compound & space group & system & theory & remark & volume per atom [Å3/atom] & observed \\
\hline
Ba2MnTeO6 & Fm-3m & -0.75% biaxial strain in the (001) plane & HSE06 & not the ground state & 14 & unstrained Ba2MnTeO6 (Fm-3m): volume = 13.84 Å³/atom (100 K, diffraction) \\
GeBiTe2Se & C2 & -1% biaxial strain in the (001) plane & PET-OMat-S+D3(BJ) (machine-learned potential) & - & 30 & - \\